We ran PBE on ZrFe6Si6 (space group Cmmm) (+0.75% uniaxial strain along [1-100]) (remark: doubtful) and found that its total magnetic moment per atom is 0.00 Bohr magnetons per atom.
When Fe2Co3Au3 (space group P4mm) is calculated with PBEsol, the total magnetic moment per atom is 1.32 Bohr magnetons per atom.
When Cu3In2AlO6 (space group C2/m) (+1.5% biaxial strain in the (010) plane) is calculated with PBEsol, the energy relative to the unstrained structure is 5.263 meV/atom and the mean biaxial stress (tension positive) is 4.873 GPa.
When lithium manganese silicate (Li2MnSiO4) (space group Fmm2) (-1% biaxial strain in the (100) plane) is calculated with MACE-MPA-0 (machine-learned potential), the atomic volume is 10.7 A^3/atom. Measurements on unstrained Li2MnSiO4 (Pmn21) find a volume of 10.52 Å³/atom (295 K, diffraction).
We ran PBEsol on AgInS2 (space group R-3m) and found that its formation energy per atom is -0.39 eV/atom.
We ran LAK on Lu2ScAlO6 (space group P4/mmm) and found that its electron effective mass m* is 0.51 m_0.
When MnPtSb (space group F-43m) is calculated with PBEsol, the total magnetic moment per atom is 1.35 Bohr magnetons per atom. In the lab, MnPtSb (F-43m) shows a saturation moment per atom of 1.38 μB (C1b, 0 K, slowly cooled from 850 C, ordered).
When CsSbO2 (space group C2/c) is calculated with PBEsol, the electron effective mass m* is 0.94 m_0.
When GdAu2Sb2 (space group P2_1/m) is calculated with PBE+U, the formation energy per atom is -0.47 eV/atom.
We ran LDA on TaRu3 (space group P6_3/mmc) (remark: doubtful: it includes the strain energy of another functional's geometry) and found that its energy difference ΔE with respect to the Pm-3m phase is 8.96 meV/atom.
When ZrTi2O (space group Cmmm) (+1.8% shear strain between [001] and [100]) is calculated with PET-OMAD-S (machine-learned potential), the energy relative to the unstrained structure is 0.669 meV/atom and the shear stress component is 0.793 GPa.
We ran PBE on an isolated sheet of ordered In0.5Ga0.5Se (+2.4% biaxial strain in its plane) (remark: doubtful) and found that its ionization energy is 5.83 eV.